With DFT-LDA, we obtain for trigonal BaTiAsPO8 (space group #143) (remark: doubtful) an average electron effective mass of 3.52 m₀.

With BEEF-vdW, we obtain for trigonal Ca3Ag2Zn2P4 (space group #164) a density of states within about 0.4 eV of the Fermi energy of 0.082 states/eV per atom.

With r2SCAN+SOC, we obtain for Hf(Au) in tetragonal TiAu4 (space group #87) (x_Hf = 4.17%) a density of states within about 0.4 eV of the Fermi energy of 0.614 states/eV per atom.

With DFT (PBEsol), we obtain for cubic Hf2RuRh (space group #225) a density of states within about 0.2 eV of the Fermi energy of 0.741 states/eV per atom and a mean Fermi velocity ⟨vF⟩ of 4.104 10⁵ m/s.

With rev-vdW-DF2, we obtain for TiTa2Nb2C4 (space group Cm) a density of states within about 0.4 eV of the Fermi energy of 0.421 states/eV per atom.

Calculations on Ge(O) (next to 1 Ti) in monoclinic BaTiO3 (BTO) (space group #6) (substituted fraction x = 1/18) with DFT (PBEsol) yield a substitutional energy of 9.12 eV.

Calculations on Nb2NiAl3 (space group R-3m) with r2SCAN meta-GGA yield a V/N of 14.8 Å3/atom.

With HSE06 hybrid DFT, we obtain for orthorhombic In2BiTe(110) surface (space group #63) (slab thickness = 9.1 Å) (remark: doubtful) a work function of 4.40 eV.

Calculations on neutral O(i) in cubic Ba4Cu3O6Se (space group #229) (supercell of 28 atoms) with r2SCAN meta-GGA yield a largest displacement magnitude among host-lattice atoms of 0.264 Å.

Experiment gives PbBi2S4 (Pnma) a volume of 25.19 Å³/atom (diffraction). With r2SCAN+rVV10, we obtain for rhombohedral PbBi2S4 (space group #166) a V/N of 26.1 Å3/atom.

Calculations on monoclinic Pb4SnSe2Te3(010) surface (space group #8) (slab thickness = 8.9 Å) with r2SCAN+rVV10 yield a CBM depth below vacuum of 3.70 eV.

With HISS, we obtain for a (100)-cut slab of V5Mo2 (slab thickness ca. 9 Å, Miller indices {332} referred to the underlying cubic lattice) a work function of 3.90 eV.

Calculations on tetragonal BaPtGe3(100) surface (space group #107) (slab thickness = 9.1 Å) with r2SCAN meta-GGA yield a work function of 3.78 eV.

With PBEsol+DMFT, we obtain for tetragonal VCr2(001) surface (space group #139) (slab thickness = 4.3 Å) a maximum dynamically screened moment of a d shell in the paramagnetic state of 2.227 Bohr magnetons and a largest instantaneous d-shell magnetic moment of 2.974 Bohr magnetons.

With MACE-MPA-0 (machine-learned potential), we obtain for tetragonal Zr2TiNi (space group #99) a V/N of 18.2 Å3/atom.

With HSEsol, we obtain for orthorhombic MnBiSe2Br(001) surface (space group #62) (slab thickness = 12.7 Å) (remark: not the ground state) a CBM depth below vacuum of 3.90 eV.

Calculations on tetragonal MgScTi4Co6 (space group #139) with PBEsol+DMFT yield a maximum dynamically screened moment of a d shell in the paramagnetic state of 0.402 Bohr magnetons, a largest instantaneous d-shell magnetic moment of 1.617 Bohr magnetons and an effective mass enhancement of 1.561.

With DFT (PBEsol), we obtain for orthorhombic CsK2Au2 (space group #36) a formation enthalpy of -0.14 eV per atom.

Calculations on tetragonal VPd12Ag3 (space group #123) with WC yield a density of states within about 0.4 eV of the Fermi energy of 1.001 states/eV per atom.

Calculations on S(Se) in tetragonal AgCu2MnSe4 (space group #121) (x_S = 25%) with HSE06 hybrid DFT yield a net μ_spin per cell of 2 Bohr magnetons and a max. atomic spin moment ms of 3.536 Bohr magnetons.

With r2SCAN+D3(BJ), we obtain for Mg(V) in hexagonal ordered VCl1.5Br1.5 (space group #189) (substituted fraction x = 1/6) a substitutional energy of -0.37 eV.

Calculations on hexagonal Zr2BTe (space group #194) with HSE06 hybrid DFT yield a calculated Eg of 0.00 eV.

Calculations on monoclinic Ba2BiSbO6 with DFT (PBEsol) yield a calculated Eg of 1.75 eV.

With HSE06 hybrid DFT, we obtain for rhombohedral Sc2SbS(11-20) surface (space group #166) (slab thickness = 9.5 Å) a work function of 3.61 eV.

Calculations on a sheet of WMoSSe3 (space group Pm) (1 layer) with r2SCAN meta-GGA (remark: doubtful: it includes the strain energy of another functional's geometry) yield a formation enthalpy of -0.75 eV per atom.

With r2SCAN+D3(BJ)-ATM, we obtain for Cl(Se) (6-fold site) in rhombohedral Sb2Se2Te (space group #160) (substituted fraction x = 1/14) a substitutional energy of -0.20 eV.

Calculations on tetragonal Ag2In2Sn(101) surface (space group #127) (slab thickness = 6.1 Å) with HSE06 hybrid DFT (remark: doubtful: it includes the strain energy of another functional's geometry) yield a surface energy σ of 0.40 J/m^2.

In experiments on bulk SnSe (Pnma), the smallest direct gap is 1.3 eV (bulk). Calculations on a 2D slab of monoclinic SnSe (tin monoselenide) (space group #11) (2 ML) with HSE06 hybrid DFT (remark: doubtful: the cells may differ in a second way, such as a distortion that only some of them made, so their differences needn't come from the stated change) yield a calculated smallest valence-to-conduction band gap at the same k-point of 1.696 eV and a harmonic average of the effective mass of holes over crystal directions of 0.228 m₀.

Calculations on trigonal Ru2Co (space group #164) with r2SCAN+rVV10 yield a density of states within about 0.4 eV of the Fermi energy of 1.171 states/eV per atom, a spin polarization ratio near the Fermi energy of -15.70 % and a max. atomic spin moment ms of 1.982 Bohr magnetons.

With r2SCAN meta-GGA, we obtain for Pd2ZnIn2 (space group P4/mbm) an a of 6.923 Å, a lattice parameter c of 3.755 Å, a ρ_calc of 9.372 g cm⁻³, a mean NN distance of 2.651 Å and a shortest interatomic distance of 2.634 Å.

Calculations on a neutral H vacancy in Y2SSeH2 (space group P-3m1) (54-atom cell) with HSE06 hybrid DFT yield a calculated largest eigenvalue gap in the neighborhood of the Fermi level of 1.746 eV, a calculated energy separation between the highest filled and lowest empty states of 0.915 eV, a net μ_spin per cell of 1 Bohr magnetons and a max. atomic spin moment ms of 0.069 Bohr magnetons.

Calculations on Ir(Ti) (next to 9 Pd and 5 Ti) in tetragonal Ti3Pd5 (space group #123) (substituted fraction x = 1/12) with r2SCAN meta-GGA yield an a of 3.242 Å, a lattice parameter c of 11.65 Å, an average distance from the dopant site to its 14 nearest neighbors of 2.927 Å and a relative change in volume per atom of -0.608 %.